Formula & Space group & System & Theory & Calculated electronic band gap [eV] & experimental value \\
\hline
iridium gallium sulfide (IrGaS) & Pmn2$_1$ & - & DD-PBE0 & 0.92 & - \\
AuLiLu$_2$O$_2$Te$_2$ & P$\bar{4}$m2 & - & r2SCAN0 & 2.01 & - \\
LaNi$_3$Zn$_2$ intermetallic & P6/mmm & - & hybrid DFT (HSE06) & 0.00 & - \\
In2ZrBr6 & P-3m1 & - & vdW-DF3-opt2 & 2.12 & - \\
Pt3Au2 & R-3m & +4.5% shear strain between [11-20] and [0001] & BEEF-vdW & 0.00 & - \\
ScZrMn$_4$ intermetallic & F$\bar{4}$3m & - & hybrid DFT (HSE06) & 0.00 & - \\
ordered ZnGa$_{1.5}$Al$_{0.5}$O$_4$ & R$\bar{3}$m & - & r2SCAN+D4 & 3.57 & - \\
Cd$_6$STe$_5$ & I222 & - & hybrid DFT (HSE06) & 0.96 & - \\
Al$_3$PSb$_2$ & I$\bar{4}$m2 & at p = 6 GPa & hybrid DFT (HSE06) & 1.47 & - \\
Al1 Li1 Se2 & #122 & - & GW (G0W0@HSE06) & 4.76 & Al1 Li1 Se2 (Pna21): band gap = 3.6 eV (powder, optical band gap) \\
Mg2STe & I-42d & at 2 GPa & GW (G0W0@PBEsol) & 3.93 & - \\
Ga$_2$SiTe & I$\bar{4}$2d & -2% axial strain in the [001] direction & DFT (LDA) & 0.75 & - \\
MgIr$_3$ intermetallic & Imm2 & - & MS-B86bl & 0.00 & - \\
BiIn$_3$O$_{12}$Sb$_4$ & P1 & - & DFT (r2SCAN) & 2.59 & - \\
NiPtPb2 & P-3m1 & - & HSEsol & 0.00 & - \\
hafnium zirconium platinum selenide (HfZrPtSe$_6$) & P3m1 & (0001) plane strained biaxially by -0.5% & hybrid DFT (HSE06) & 0.56 & - \\
ordered In$_2$S$_{1.5}$Se$_{0.5}$Te & R3m & lattice fixed to that of Sb$_4$S$_3$SeTe$_2$ & HISS & 0.00 & - \\
NbVO5 & Pmn21 & +2.4% biaxial strain in the (001) plane & DFT (LDA) & 1.71 & - \\
ordered Ba$_{0.5}$Ca$_{0.5}$S$_2$ & P2/c & - & r2SCAN+rVV10 & 2.09 & - \\
YRe2Ga2C & P4/mmm & on the lattice of YMn2Ga2C & DFT-PBEsol & 0.00 & - \\
rhombohedral As$_2$Te$_3$ & - & (0001) plane strained biaxially by +1.6% & HSE06+D3(BJ) & 0.21 & unstrained As2Te3 (amorphous): optical gap = 0.82 eV (298 K, Tauc gap) \\
S$_3$Se$_5$Sn$_3$Zr & P3m1 & - & DFT (LDA) & 0.40 & - \\
Hf$_2$S$_4$Te$_2$Zr & P3m1 & - & r2SCAN+D3(BJ) & 0.00 & - \\
lanthanum scandium aluminum oxide (La$_2$ScAlO$_6$) & R$\bar{3}$ & - & DFT (LDA) & 4.24 & - \\